First-principles data

HSE06@PBE predicts that orthorhombic tridymite (silicon dioxide) (C2221) has a calculated E_g^dir of 7.356 eV. In experiments on SiO2 (P42/mnm), the optical gap is 8.75 eV (single crystal, 290 K, optical absorption threshold).
HSE06 gives rhombohedral AlIn3P3Sb (R3m) a calculated band gap of 0.95 eV.
PET-MAD-S 1.6 (machine-learned potential) predicts that Pb2SSe (P4/nmm) has an atomic volume of 28.2 Å³/atom.
PBE+D3 gives rhombohedral Sb2Se2Te (R-3m) (+2% (0001) biaxial strain) (remark: without LO-TO splitting) a highest-frequency Γ mode without LO–TO splitting of 180 cm-1.
PBEsol predicts that rhombohedral InN2Sc (R3m) has a lowest Γ-point phonon frequency excluding acoustic modes (imaginary reported as negative) of 106.3 cm-1.
PBE gives trigonal BaCaO12Sb4 (P-31m) (+1.6% (0001) biaxial strain) an atomic volume of 16.0 Å³/atom.
PBE predicts that monoclinic AgCuLiS2 (C2/m) has a heat of formation of -0.24 eV atom⁻¹.
PBEsol gives orthorhombic B2FeNi (Pmc21) (ε_[010] = -1.6%, uniaxial) a unit-cell parameter a of 3.054 angstrom, a length of lattice vector b of 3.839 angstrom, a unit-cell parameter c of 5.209 angstrom, a ρ of 7.404 g/cc, a mean distance to the closest neighbouring atom of 1.939 angstrom and a shortest B–neighbor distance in the first coordination shell of 1.835 angstrom.